formula, symmetry, system, functional, calculated E_gap [eV], expt.
La3Si2CO9F3, "Amm2, #38", -, r²SCAN, 3.54, -
TaIrGe, F-43m, -, HSE, 1.65, "band gap = 1.64 eV (cubic half-Heusler (LiAlSi-type), ceramic, 300 K, UV-vis diffuse reflectance)"
MgCu2Zn4(0001), "R-3m, #166", d_slab = 18.5 Å, HSE, 0.00, -
Cd3Zn3Te3SSe2, "Cm, #8", -, HSE, 1.31, -
Ta2MoS5Se, "Cm, #8", "sheet, 1L", MS1, 0.00, -
GaNbO4(110), "I4_1md, #109", d_slab = 7.0 Å, r2SCAN+rVV10, 3.41, -
SrMg2Bi2(110), "C2/m, #12", d_slab = 9.0 Å, GGA-PBEsol, 0.74, -
Na2CN2(100), "C2/m, #12", d_slab = 9.5 Å, HSE, 3.38, -
moganite (SiO2), C2/c, -, optB88-vdW, 5.76, SiO2 (amorphous): band gap = 8.9 eV (approximate)
Sc6BiSe3(010), "P2_1/m, #11", d_slab = 5.8 Å, HSE, 0.00, -
Cs2LiFeCl6, -, "(110) film, about 14 Å thick, with F for the outermost Cl", LDA, 0.43, -
Sr2Rh3Sb4, Fmmm, -, r2SCAN+SOC, 0.00, -
Sc2ZnN(110), "Cmcm, #63", d_slab = 9.3 Å, GGA-PBEsol, 0.00, -
BaSn2Te3, P-1, -, HSE12s, 0.95, -
MoGeO4(110), "I4_1md, #109", d_slab = 6.8 Å, PBEsol+DMFT, 0.29, -
Ba3LaAg4(110), "P4/mmm, #123", d_slab = 13.9 Å, HSE, 0.00, -